At the HSE06 level, SrCa(CO3)2 (R-3) shows a calculated smallest valence-to-conduction band separation at the same k-point of 7.11 eV.
According to PBE0, potassium hexafluorogermanate (Fm-3m) has a V/N of 16.1 Å³ per atom. Experimentally, K2GeF6 (P-3m1) has a volume of 14.13 Å³/atom (diffraction).
According to r2SCAN+rVV10, KInSnS4 (P2/m) has a magnetization M of 0.00 μB/atom.
According to r2SCAN+U, barium monoferrite (P6322) has a magnetization M of 0.00 μB/atom.